At the MACE-MPA-0 (machine-learned potential) level, rhombohedral TiBiFe₂O₆ in No. 146 (remark: not the ground state) shows a polycrystalline shear modulus in the Voigt-Reuss-Hill approximation of 32.46 GPa, a Young's modulus (Voigt–Reuss–Hill average) of 89.57 GPa, a C11 of 201.7 GPa, a C12 of 105.6 GPa, a C13 of 88.52 GPa and a C33 of 160.1 GPa.
At the DFT-r2SCAN level, chalcopyrite copper gallium diselenide in No. 122 (pressurized to 3 GPa) shows a softest optical mode frequency at q = 0 (negative if unstable) of 62.13 cm-1.
At the DFT-PBE level, hexagonal V₄ZnC₃ in No. 194 shows an enthalpy of formation of -0.46 eV/atom.
At the SevenNet-0+D3(BJ) (machine-learned potential) level, Nb2O5 in Cmmm shows an enthalpy of formation of -2.52 eV/atom. In the lab, Nb2O5 (high-temperature form, P2/m) shows a formation enthalpy of -454 kcal/mol (298 K).
At the DFT-r2SCAN level, trigonal Rb₂Sb₂Ni₂O₇ in No. 164 shows a magnetic moment per atom of 0.00 μB per atom.
At the DFT-PBE level, CsCl-type TlI in Pm-3m shows a CBM effective mass of 0.31 m₀.
According to rev-vdW-DF2, hexagonal PbZnS₂ in No. 187 (pressurized to 1 GPa) has a (V − V0)/V0 of -5.348 %.
At the DFT-PBEsol level, tetragonal Ba₂CaReS₆ in No. 87 (under uniaxial strain of -2% in the [001] direction) shows an average volume per atom of 23.8 Å3/atom.
At the DFT-PBEsol level, CaPd5 in P6/mmm (+1.6% biaxial strain in the (0001) plane) shows a cell length a of 5.341 Å, a lattice constant c of 4.335 Å, a D_calc of 8.869 g cm⁻³, an average nearest-neighbour interatomic distance of 2.731 Å, a min. Ca–1NN distance of 3.084 Å and a longest Ca–X distance (X = first-shell neighbor) of 3.440 Å. Measurements on unstrained CaPd5 (P6/mmm) find a = 5.147, c = 4.224 Å (diffraction).
According to BLYP, tetragonal Bi₂IrCoO₆ in No. 99 has a magnetic moment per atom of 0.16 μB per atom.
At the RPBE level, monoclinic Cd₆S₅Se in No. 8 shows a CBM effective mass of 0.12 m₀.
According to DFT-PBEsol, orthorhombic TiV₂NbO₈ in No. 35 has a cell length a of 6.512 Å, a b of 6.563 Å, a lattice constant c of 5.860 Å, a D_calc of 4.915 g cm⁻³ and an average nearest-neighbour interatomic distance of 1.910 Å.
At the DFT (LDA) level, Ga3Al3PAs5 in P3m1 (on the lattice of In3Al3PAs5) shows a Debye temperature derived from elastic moduli of 358.4 K.
According to LDA (VWN), cubic cobalt(II,III) oxide in No. 227 has a largest local spin magnetic moment μ_spin of 2.131 μ_B. In experiments on it, the ordered moment is 3.26 μB (spinel, powder, for Co, 4.2 K, neutron diffraction).
At the DFT (LDA) level, Fe3Ni3Si2 in Pmmm shows a magnetic moment per atom of 0.77 μB per atom.
According to DFT-PBE, tetragonal Co₅Pt₃Ni₂ in No. 123 (remark: doubtful: it includes the strain energy of another functional's geometry) has an enthalpy of formation of 0.01 eV/atom.
According to DFT (LDA), rhombohedral Fe₃Pd in No. 166 has a D_calc of 9.510 g cm⁻³, an average nearest-neighbour interatomic distance of 2.489 Å, a cell length a of 8.121 Å, a lattice constant c of 2.512 Å and an average of the 8 shortest interatomic distances from the Pd site of 2.495 Å.
According to SCAN, orthorhombic CoFe in No. 65 has a calculated E_gap of 0.00 eV. Measurements on CoFe (phase not stated) find a band gap of 0 eV (metallic, no gap).
At the PET-OMat-S+D3(BJ) (machine-learned potential) level, Bi2Sb2Se3Te3 in Cm shows a polycrystalline shear modulus in the Voigt-Reuss-Hill approximation of 17.21 GPa, a Young's modulus (Voigt–Reuss–Hill average) of 43.87 GPa and an isotropic Poisson ratio (VRH) of 0.274.
At the DFT-PBEsol level, β-lead fluoride (initial structure: fluorite) (remark: doubtful) shows a static dielectric constant κ of 26.7. Experiment gives it a static permittivity of 29.3 (cubic, temperature doubtful, printed as about 20 K).
At the PBE+U level, hexagonal BaCrSi₃O₉ in No. 188 shows a magnetic moment per atom of 0.00 μB per atom.
According to DFT-r2SCAN, ZrSiO4 in P-4m2 has an average volume per atom of 10.3 Å3/atom. When ZrSiO4 (I41/amd) is measured, the volume is 10.97 Å³/atom (diffraction).
At the DFT-PBE level, H2PbFe2As2O10 in C2/m (-3% biaxial strain in the (100) plane) (remark: doubtful) shows a density of states N(E) averaged over approximately EF ± 0.4 eV of 0.272 states/eV per atom and an energy relative to the unstrained structure of 11.10 meV/atom.
According to MACE-MPA-0 (machine-learned potential), In3GaSe4 in Cmmm (+3% uniaxial strain along [001]) has an energy relative to the unstrained structure of 3.006 meV/atom and a uniaxial stress (+ tensile, − compressive) of 1.278 GPa.
At the DFT-PBE level, AgGaV2O6 in P4/mmm shows a density of states N(E) averaged over approximately EF ± 0.2 eV of 0.304 states/eV per atom.
According to WC, rhombohedral CuNbO₃ in No. 167 has a hole effective mass (harmonic mean over directions) of 2.404 m₀ and a maximum zone-centre vibrational frequency of the computational cell of 794.7 cm-1.
According to RPBE, LiB in P63/mmc (+4.5% shear strain between [0001] and [1-100]) has a calculated E_gap of 0.00 eV.
According to HSEsol, a 2D form of Hf₂ZrS₆ (biaxially strained in plane by -0.75%) has an ionization potential (IP) of 6.86 eV.
At the DFT-PBEsol level, tetragonal Li₂BiNbO₆ in No. 83 shows an enthalpy of formation of -1.82 eV/atom.
According to optB88-vdW, cubic Sr₂HfSnO₆ in No. 225 (pressurized to 4 GPa) has a CBM effective mass of 0.36 m₀.
According to DFT-PBEsol, rhombohedral TaTiSi₂ in No. 166 ((0001) plane strained biaxially by -1%) has an average volume per atom of 16.2 Å3/atom.
According to r2SCAN+D3(BJ), AgHgAsS3 in Cc has a hole effective mass (harmonic mean over directions) of 0.902 m₀.